First-principles data

With HSE06@PBE, we obtain for the (0001) α-quartz SiO2 surface (thickness t = 5.5 Å) an electron affinity of 4.21 eV. Experiment gives SiO2 (amorphous) an electron affinity of 0.9 eV (300 K, approximate).

With GGA-PBEsol, we obtain for NiZnSn2 (space group P-3m1, trigonal) a bulk modulus of 88 GPa.

Calculations on a neutral lattice vacancy (V_Ag) in hcp Ag (space group P63/mmc, hexagonal) (36-atom supercell, referenced to the pure elements) with PET-OMat-S (machine-learned potential) yield a formation energy of 0.74 eV. Experiment gives Ag (fcc, Fm-3m) a vacancy formation energy of 1.1 eV.

With PET-OMat-S (machine-learned potential), we obtain for PdPt3Ge2Si2 (space group Pm, monoclinic) a volume of 16.0 Å³ per atom.

Calculations on Sn substituting for Mg (16-fold site) in Mg16ScAl12 (space group I-43m) (1 in 16) with DFT-LDA (remark: doubtful: it includes the strain energy of another functional's geometry) yield a substitution energy of 0.08 eV.

Calculations on neutral H in an interstitial position (H_i) in Ru2B3 (space group P63/mmc, hexagonal) (40-atom simulation cell) with GGA-PBE yield a density of states within about 0.4 eV of the Fermi level of 0.226 states/eV per atom.

Calculations on Ge2SiC (space group P3m1, trigonal) with GGA-PBE yield a density of states within about 0.2 eV of the Fermi level of 0.148 states/eV per atom and a mean Fermi velocity of 3.946 10⁵ m/s.

With GGA-PBEsol, we obtain for the (10-10) Cu5Zn surface (space group P-3m1, trigonal) (thickness t = 8.8 Å) a work function of 4.54 eV.

Calculations on C substituting for N in Sr2NCl (space group R-3m) (under +1% of biaxial strain in the (0001) plane, 1 in 7) with GGA-PBEsol yield a substitution energy of 3.99 eV.

Calculations on the (10-10) In6AsP2Sb3 surface (space group P31m, trigonal) (thickness t = 20.1 Å) with B3LYP+D4 (remark: doubtful: the step to a band edge, which was taken from another method's bands, may not hold here) yield an electron affinity of 4.17 eV.

With GGA-PBEsol, we obtain for ZrSnO4 (space group I41/a, tetragonal) a computed band gap of 3.24 eV.

With r²SCAN, we obtain for neutral H in an interstitial position (H_i) in ordered Sn0.2Ge0.8 (space group C2/m, monoclinic) (30-atom simulation cell) (remark: doubtful) a density of states within about 0.4 eV of the Fermi level of 0.128 states/eV per atom.

With PET-OMat-S (machine-learned potential), we obtain for the (100) ordered Zr0.5Ti0.5O2 surface (space group I-4m2, tetragonal) (thickness t = 9.7 Å) a surface energy of 0.71 J/m².

Calculations on CsCl-type ScCu with GGA-PBEsol yield a lattice constant a of 3.209 Å, a density of 5.451 g/cm³, a mean distance to the nearest neighbour of 2.779 Å and a mean distance from Sc to its 8 nearest neighbours of 2.779 Å. As measured, it has a = 3.257 Å (experimental lattice constant quoted from earlier work).

Calculations on a S-for-Se substitution (S_Se) (next to 2 Hf and 1 Sn) in HfSnSe4 (space group P2/m, monoclinic) (substitution level 1/16) with PBE+D3(BJ) yield a lattice constant a of 5.991 Å, a lattice constant b of 3.754 Å, a lattice constant c of 6.666 Å, a mean distance from the doped site to its 3 nearest neighbours of 2.588 Å and a change in volume per atom of -0.621 %.

With GGA-PBEsol, we obtain for the (001) Cs3HF2 surface (space group Immm, orthorhombic) (thickness t = 6.4 Å) a surface energy of 0.30 J/m².

Calculations on the neutral O vacancy (V_O) in O'3-NaNiO2 (36-atom supercell, referenced to the pure elements) with GGA-PBEsol yield a formation energy of 2.32 eV.

Calculations on a Zn-for-Si substitution (Zn_Si) (next to 1 Mo, 5 Pt and 2 Si) in MoPt2Si3 (space group Pmc21, orthorhombic) (substitution level 1/12) with PET-OMat-S (machine-learned potential) yield a substitution energy of 0.69 eV.

Calculations on a neutral In-on-As antisite in InAlAsSb (space group R3m) (28-atom cell, from the pure elements) with GGA-PBEsol yield a formation energy of 1.00 eV.

Calculations on the neutral Si vacancy (V_Si) (site 3 of 5) in GeSi5C5Sn (space group P3m1, trigonal) (36-atom supercell, referenced to the pure elements) with GGA-PBE (remark: doubtful: it includes the strain energy of another functional's geometry) yield a formation energy of 4.60 eV.

With PBE0@PBE, we obtain for a two-dimensional structure of ordered InTe0.25Se0.5S0.25 (space group Pm, monoclinic) (1L) (remark: doubtful) an ionization energy of 6.65 eV.

With GGA-PBEsol, we obtain for the (10-10) MnSb surface (space group P63/mmc, hexagonal) (thickness t = 13.8 Å) a work function of 4.62 eV.

With PET-OMAD-S (machine-learned potential), we obtain for NaYZnN2 (space group I4mm, tetragonal) a lowest optical phonon at the zone centre (negative if imaginary) of 120.8 cm⁻¹.

Calculations on Si substituting for Ga (next to 2 As and 2 Sb) in Ga3AsSb2 (space group Imm2) (1 in 15) with GGA-PBEsol yield a substitution energy of 1.23 eV.

Calculations on NaLiS3 (space group Cmc21) with PBE0 yield a computed band gap of 2.81 eV.

With GGA-PBEsol, we obtain for a (010)-cut slab of CdHg2Te3 (film thickness ~14 Å, {110}-oriented with respect to the parent cubic axes, S in place of the outermost Te) an electron affinity of 5.07 eV.

Calculations on a Mg-for-In substitution (Mg_In) (next to 1 As and 3 Sb) in In2AlAsSb2 (space group P3m1, trigonal) (biaxially strained by +2% in the ordered crystal's own (0001) plane, 1 out of 8) with GGA-PBEsol yield a lattice constant a of 4.516 Å, a lattice constant c of 10.75 Å, a mean distance from the doped site to its 4 nearest neighbours of 2.740 Å and a change in volume per atom of 0.439 %.

Calculations on Sb4S3Te3 (space group P1) with r²SCAN yield a computed gap between filled and empty levels of 0.070 eV.

Calculations on a neutral Cu interstitial in In2SbAs (space group P-4m2) (32-atom cell, from the pure elements) with PET-OMAD-S (machine-learned potential) yield a formation energy of 0.90 eV.

With GGA-PBEsol, we obtain for PdPt2Ni3Ge2Si (space group Pm, monoclinic) a density of states within about 0.4 eV of the Fermi level of 0.275 states/eV per atom and an energy of mixing from Pt3Ni3Ge2Si and Pd3Ni3Ge2Si in the Pm structure of -10.74 meV/atom.

With r2SCAN+rVV10, we obtain for the (010) MnRuP2 surface (space group Pmc21, orthorhombic) (thickness t = 18.3 Å) (remark: doubtful) a work function of 4.23 eV.

Calculations on ordered Sn0.375Si0.125Ge0.5 (space group P-43m, cubic) with GGA-PBE yield a density of states within about 0.4 eV of the Fermi level of 0.070 states/eV per atom.